First-principles data

Q: What does optB86b-vdW give for orthorhombic TlGaSeTe (Fmmm)?
A: The calculated E$_{gap}$ is 0.30 eV.

Task: estimate the DFT-r2SCAN result for rhombohedral ordered In$_{0.5}$Al$_{0.5}$Sb (R3m) (-1% axial strain in the [0001] direction).
Answer: calculated E$_{gap}$ 0.73 eV

Task: estimate the DFT-PBE result for B20 NiSi (P213) (+2% biaxial strain in the (001) plane).
Answer: crystallographic density D$_{x}$ 6.169 g/cm^3, average nearest-neighbor distance 2.360 angstrom, smallest first-neighbour distance of silicon 2.360 angstrom and (001) out-of-plane strain -2.941 %
In experiments on unstrained NiSi (B31 (MnP type), Pnma), the density is 5.86 g/cm³.

Q: What does DFT-PBE give for orthorhombic GeSnO$_{3}$ (Amm2)?
A: The lowest Γ-point phonon frequency excluding acoustic modes (imaginary reported as negative) is -218.6 cm⁻¹.

Task: estimate the PBEsol+D3 result for a sheet of Sb2S3 (remark: without LO-TO splitting).
Answer: maximum zone-center phonon frequency (no LO-TO splitting) 296 cm⁻¹

Task: estimate the WC result for rhombohedral Li$_{16}$Ta$_{2}$N$_{8}$O (R$\bar{3}$) (remark: doubtful: it includes the strain energy of another functional's geometry).
Answer: formation energy -1.12 eV per atom

Task: estimate the DFT-PBE result for LaCu2Ge2 (I4/mmm).
Answer: N(E) within ~0.2 eV of E$_{F}$ 0.268 states/eV per atom

Task: estimate the DFT-r2SCAN result for rhombohedral ZrNb$_{5}$N$_{6}$ (R32) (remark: doubtful: the average over energy may be far from the value at the Fermi level itself, and can even change the other way).
Answer: N(E) within ~0.4 eV of E$_{F}$ 0.272 states/eV per atom

Q: What does HSE06@PBE give for rhombohedral ordered LiTa$_{0.5}$Nb$_{0.5}$O$_{3}$ (R$\bar{3}$) (biaxially strained by -4.5% in the (0001) plane)?
A: The calculated E$_{gap}$ is 4.82 eV.

Q: What does DFT-r2SCAN give for monoclinic RuCoNi$_{2}$ (Cc) (-2.4% axial strain in the [100] direction)?
A: The N(E) within ~0.2 eV of E$_{F}$ is 1.059 states/eV per atom, the spin polarisation in the vicinity of the Fermi level is -39.79 % and the largest on-site spin moment is 1.970 μB.

Q: What does PET-OMat-S+D3(BJ) (machine-learned potential) give for TaNbP2 (Imm2) (+3% biaxial strain in the (100) plane, other dimensions held)?
A: The lowest Γ-point phonon frequency excluding acoustic modes (imaginary reported as negative) is 153.2 cm⁻¹.

Q: What does PBE+D3(BJ) give for orthorhombic ordered Zr$_{0.5}$Ti$_{0.5}$NCl (Pmm2) (remark: doubtful)?
A: The ⟨d⟩ from the Zr site to its 4 NNs is 2.113 angstrom.

Q: What does DFT-PBEsol give for tetragonal Pb$_{3}$ZrPtSe$_{7}$ (I4mm)?
A: The formation energy is -0.41 eV per atom.

Task: estimate the CHGNet 0.3.0 (machine-learned potential) result for rock-salt NaF (Fm-3m) (remark: without LO-TO splitting).
Answer: maximum zone-center phonon frequency (no LO-TO splitting) 222 cm⁻¹
Measurements on it find a highest zone-centre phonon of 250.5 cm⁻¹.

Q: What does MACE-MPA-0 (machine-learned potential) give for trigonal GaSbO$_{4}$ (P3$_{1}$21)?
A: The stiffness matrix element C44 is 15.23 GPa, the Poisson's ratio from the Hill-averaged bulk and shear moduli is 0.287, the longitudinal sound velocity v$_{l}$ (polycrystalline) is 3.061 km s⁻¹, the speed of sound (shear waves, polycrystal) is 1.673 km s⁻¹ and the Debye characteristic temperature from elastic data is 220.0 K.

Task: estimate the DFT-r2SCAN result for trigonal Sc$_{2}$AlN$_{3}$ (P$\bar{3}$m1).
Answer: ε(0) 34.6

Task: estimate the DFT-r2SCAN result for W2Mo (Cmme) (+2.4% biaxial strain in the (001) plane).
Answer: average volume per atom 16.3 A^3/atom

Task: estimate the GFN1-xTB (tight binding) result for Si6CGe5 (P3m1) (+0.8% biaxial strain in the (0001) plane).
Answer: average volume per atom 21.2 A^3/atom

Task: estimate the DFT-PBE result for rhombohedral ordered Sr$_{0.5}$Ca$_{0.5}$S$_{0.5}$Te$_{0.5}$ (R3m).
Answer: lowest Γ-point phonon frequency excluding acoustic modes (imaginary reported as negative) 99.47 cm⁻¹

Q: What does TPSS give for hexagonal MoRu (P$\bar{6}$m2) (+1.6% biaxial (0001) strain at constant perpendicular cell length)?
A: The N(E) within ~0.2 eV of E$_{F}$ is 0.964 states/eV per atom and the average Fermi velocity is 4.756 10⁵ m/s.

Task: estimate the DFT-HSE06 result for a sheet of SnO2 (-1% uniaxial strain in its plane, at right angles to a shortest lattice vector).
Answer: ionization energy 9.66 eV

Q: What does PET-OMat-S (machine-learned potential) give for Ge3Si (R3m) (-1.5% biaxial strain in the (0001) plane) (remark: without LO-TO splitting)?
A: The maximum zone-center phonon frequency (no LO-TO splitting) is 393 cm⁻¹.

Q: What does SevenNet-l3i5+D3(BJ) (machine-learned potential) give for Ba2Ge (Pnma) (+2% uniaxial strain along [100])?
A: The average volume per atom is 38.9 A^3/atom.
Experimentally, unstrained Ba2Ge (Pnma) has a volume of 38.42 Å³/atom (diffraction).

Task: estimate the r2SCAN+D3(BJ) result for a 2D sheet of In$_{6}$Se$_{5}$S (uniaxial strain of +1% parallel to the shortest primitive vector).
Answer: ionization energy 6.28 eV